formula & symmetry & case & measured & theory & remark & result \\
\hline
ordered Sc$_{0.5}$In$_{0.5}$N & R$\bar{3}$m & -2.4% biaxial strain in the (0001) plane & - & DFT (PBEsol) & - & lowest ω$_{opt}$(Γ) (< 0 if imaginary) 140.2 cm^-1; average electronic part of the relative permittivity 8.908 \\
In$_2$AlAs$_2$Sb & Imm2 & -2.4% biaxial strain in the (010) plane & - & DFT (PBEsol) & - & a 4.196 angstrom; lattice constant b 4.411 angstrom; lattice constant c 17.84 angstrom; density ρ 5.314 g/cm³; average nearest-neighbor distance ⟨d$_{NN}$⟩ 2.568 angstrom; shortest bond length from Sb to its first coordination sphere 2.632 angstrom \\
SnSiSe4 & F-43m & - & - & revPBE & - & theoretical band gap E$_g$ 0.0 eV \\
Mg$_2$AsF & R3m & - & - & DFT (PBE) & - & density ρ 3.101 g/cm³; average nearest-neighbor distance ⟨d$_{NN}$⟩ 2.263 angstrom; a 4.400 angstrom; lattice constant c 13.66 angstrom; average F-site bond length (4 nearest neighbors) 2.404 angstrom \\
ScGaO$_3$ & R32 & - & - & SevenNet-l3i5 (machine-learned potential) & - & bulk modulus B 181 GPa \\
Li3CuB4C4 & P2/m, monoclinic & - & - & DFT (r2SCAN) & - & theoretical band gap E$_g$ 0.4 eV \\
GeO2 & Cc & - & GeO2 (rutile, P42/mnm): band gap 4.68 eV (10 K, optical absorption) & HSE06@PBE & - & theoretical E$_g$^dir 5.198 eV \\
Bi2S3 & - & sheet & - & DFT (PBE) & - & E$_{vac}$ − E$_{VBM}$ 6.5 eV \\
ordered CuAl$_{0.5}$Ga$_{0.5}$O$_2$ & P$\bar{3}$m1 & -3% biaxial strain in the (0001) plane & - & DFT (PBE) & - & volume 10 Å3/atom \\
K$_4$CuAlF$_8$ & C2/m & -1% biaxial strain in the (001) plane & - & PET-OMat-S (machine-learned potential) & - & volume 16 Å3/atom \\
TaNb$_2$C$_3$ & P$\bar{6}$m2 & -1.2% biaxial strain in the (0001) plane & - & PET-MAD-S 1.6 (machine-learned potential) & - & elastic strain energy 7.448 meV per atom; mean in-plane stress (negative in compression) -8.016 GPa \\
RhCu & Cmmm & at 12 GPa & - & DFT (PBE) & - & volume 13 Å3/atom \\
TaMo3CN & Cm & +1.5% biaxial strain in the (001) plane & - & PET-OMat-S (machine-learned potential) & - & volume 13 Å3/atom \\
InAl$_5$N$_6$ & P31m & - & - & DFT (PBE) & - & lowest ω$_{opt}$(Γ) (< 0 if imaginary) 168.7 cm^-1; average electronic part of the relative permittivity 5.017; zero-frequency electronic refractive index (directional average) 2.240; optical anisotropy Δn (n$_e$ − n$_o$) 0.053 \\
YLuRu6C4 & P6/mmm & +2.25% biaxial strain in the (0001) plane, other dimensions held & - & DFT (r2SCAN) & - & average nearest-neighbor distance ⟨d$_{NN}$⟩ 2.286 angstrom; shortest bond length from Ru to its first coordination sphere 2.159 angstrom; longest Ru–X distance (X = first-shell neighbor) 2.176 angstrom \\
HfGe$_3$ & I4/mmm & - & - & DFT (r2SCAN) & - & density of states within about 0.2 eV of the Fermi energy 0.435 states/eV per atom \\
In$_3$PAs$_2$ & P3m1 & - & - & DFT (PBE) & - & formation energy -0.2 eV atom⁻¹ \\
SnSi4C3Ge2 & P3m1 & - & - & optB86b-vdW & - & density of states within about 0.2 eV of the Fermi energy 0.233 states/eV per atom \\
Bi$_3$TiAl$_2$O$_9$ & P4/mmm & - & - & DFT (LDA) & doubtful & density of states within about 0.4 eV of the Fermi energy 0.177 states/eV per atom \\
Ga$_2$AlP$_2$Sb & P3m1 & - & - & MACE-MPA-0 (machine-learned potential) & - & lowest ω$_{opt}$(Γ) (< 0 if imaginary) 54.78 cm^-1 \\
ordered WVSe$_{1.5}$Te$_{2.5}$ & P3m1 & spins alternating (0001) planes & - & DFT (PBEsol) & - & net spin moment 0.0 μB per atom \\
MoSSe & P$\bar{6}$m2 & +6.75% shear strain between [11-20] and [1-100] & MoSSe (Janus 2H-type monolayer, P3m1): highest zone-centre phonon 444 cm⁻¹ (monolayer, 10 K, Raman) & PBE+D3(BJ) & without LO-TO splitting & highest-frequency Γ mode without LO–TO splitting 455 cm^-1 \\
AlB$_2$N$_3$ & Cmcm & - & - & rev-vdW-DF2 & - & volume 10 Å3/atom \\
Co3Pd2Si10 & C2/m & on the lattice of Co3Ni2Si10 & - & DFT (PBEsol) & - & density of states within about 0.4 eV of the Fermi energy 0.197 states/eV per atom \\